[DFT (PBE)] β′-AgMg: density = 5.929 g/cm³, mean distance to the nearest neighbour = 2.886 Å, lattice constant a = 3.333 Å, mean distance from the Mg site to its 8 nearest neighbours = 2.886 Å; vs observed: density 6.05 g/cm³ (beta', single crystal, 250 K), a = 3.23 Å (diffraction)
[DFT (PBEsol)] ilmenite TiFeO₃, ε = +2% along [0001], all other strain components zero: net moment = 0.80 μB/atom
[MACE-MPA-0 (machine-learned potential)] ScIn₃O₆ (space group R3) (remark: without LO-TO splitting): top optical phonon = 584 cm-1
[DFT (PBEsol)] InAlO₃ (space group R3m): volume = 10.9 Å³/atom